DFT results

compound; symmetry; theory; remark; ε(0); observed
SrZn₂Ti₂O₇; Imm2; DFT-r2SCAN; -; 18.6; -
C₄H₁₂AgNS₅; Cc; r2SCAN and r2SCAN+rVV10; -; 4.6; -
In₇GeIrO₈; F4̄3m; DFT-r2SCAN; -; 16.5; -
Cu₃P₁₁; Cm; DFT-r2SCAN; -; 12.8; -
Ba₂NdBiO₆; C2/m; DFT-r2SCAN; -; 23.4; -
V₂SiO₅; Fddd; PBEsol+U; -; 9.7; -
LaAl₃O₆; C2/c; DFT-r2SCAN; -; 10.7; -
calcium fluorovanadate (Ca₅V₃O₁₂F); P1̄; DFT-r2SCAN; -; 11.2; -
TlDyTe₂; R3̄m; r2SCAN and r2SCAN+rVV10; -; 20.4; -
C₃HO₆Tb; Pnma; r2SCAN and r2SCAN+rVV10; has imaginary modes; 6.5; -
orthorhombic perovskite scandium chromite; -; r2SCAN+U and HSE06; -; 19.3; -
Ce₃BeCrS₇; P6₃; r2SCAN+U and PBEsol+U; -; 17.9; -
LiBeAs; P4/nmm; DFT-r2SCAN; -; 15.1; -
BaSrMgWO6; F-43m; DFT-r2SCAN; -; 25.3; -
CsAg(NO3)2; C2/m; DFT-r2SCAN; -; 6.8; -
HfZr₂S₆; C2/m; r2SCAN and r2SCAN+rVV10; -; 28.5; -
Ga₃AsTe₂Se; Cm; r2SCAN and r2SCAN+rVV10; -; 12.4; -
Hg₃ZrSe₂Cl₆; P2₁/c; r2SCAN and r2SCAN+rVV10; -; 12.6; -
AgCuFeF₆; C2/c; r2SCAN+U and HSE06; -; 7.0; -
AgBSe₂; I4̄2d; DFT-r2SCAN; -; 10.3; -
HgCdO₂; C2/m; DFT-r2SCAN; -; 8.7; -
AgCuGa₂Te₂Se₂; C2; r2SCAN and r2SCAN+rVV10; -; 12.4; -
A-site-ordered perovskite PrCu₃Fe₄O₁₂; -; r2SCAN+U and HSE06; -; 20.7; -
Zr₂FePtBi₂; I4̄2d; DFT-r2SCAN; -; 32.2; -
BaTe2F10; C2/c; r2SCAN and r2SCAN+rVV10; -; 7.9; -
lanthanum tantalate (LaTaO₄); I4₁/a; DFT-r2SCAN; -; 15.7; LaTaO4 (monoclinic P21/c): static permittivity 21.2 (ceramic, 300 K, infrared reflectivity fit)
samarium oxyfluoride (SmOF); R3̄m; DFT-r2SCAN; -; 12.4; -
CrSnRuO₆; P4₂nm; PBEsol+U; -; 21.2; -
WMoS₄; Amm2; r2SCAN and r2SCAN+rVV10; -; 11.0; -
CuAlP₂Se₆; R3; r2SCAN and r2SCAN+rVV10; -; 10.4; -
NaBaFe₂F₉; P2₁/c; r2SCAN+U and HSE06; -; 11.7; -
cubic barium chloride; -; r2SCAN and r2SCAN+rVV10; -; 6.8; BaCl2 (Pnma): static permittivity 11.4 (293 K, anhydrous)